BaSrZnSeO6 (F-43m) by MACE-MPA-0 (machine-learned potential) -> volume 13 Å³ per atom
Zr3NbTa2Au4 (Amm2) by DFT-HSE06 -> volume 19 Å³ per atom
orange mercuric iodide (No. 141) by HSE06+D3 -> volume 42 Å³ per atom [expt.: volume 39.67 Å³/atom (200 K, diffraction)]
PbCdSn2Se2S2 (C2/m) by DFT (LDA) -> volume 24 Å³ per atom
3R-calcium digermanide (No. 166) by DFT-r2SCAN -> volume 24 Å³ per atom
LaRhPdP<sub>2</sub> (No. 129) by r2SCAN+SOC -> volume 17 Å³ per atom
Na2RaSnSe4 (I-42m) by DFT-PBEsol -> volume 30 Å³ per atom
Mg<sub>3</sub>Y<sub>3</sub>Au<sub>2</sub>Ag (No. 189) by rMS-RPBEl -> volume 23 Å³ per atom
Ag3InTiSe4 (P-43m) by DFT (LDA) -> volume 26 Å³ per atom
ordered BiI<sub>0.5</sub>Br<sub>2.5</sub> (No. 1) by SCAN+rVV10 -> volume 36 Å³ per atom
Cs<sub>4</sub>Au<sub>4</sub>I<sub>3</sub>Br<sub>9</sub> (No. 38) by DFT-r2SCAN -> volume 37 Å³ per atom
Sc<sub>2</sub>PtNiZn<sub>4</sub> (No. 38) by DFT-HSE06 -> volume 16 Å³ per atom